First-principles data

1. Rb3LiFeMoO8 [P3m1]: r²SCAN+U mean atomic volume 17.3 Å³ per atom
2. CoCl2 [Fd-3m, #227]: r²SCAN+rVV10 mean atomic volume 20.4 Å³ per atom; vs expt.: CoCl2 (R-3m): volume = 21.09 Å³/atom (diffraction)
3. Ba2Eu2Bi2O [I4/mmm, #139]: r²SCAN+rVV10 mean atomic volume 32.5 Å³ per atom
4. Bi2ZnTiO6 [P4mm, #99]: DFT-HSE06 mean atomic volume 13.5 Å³ per atom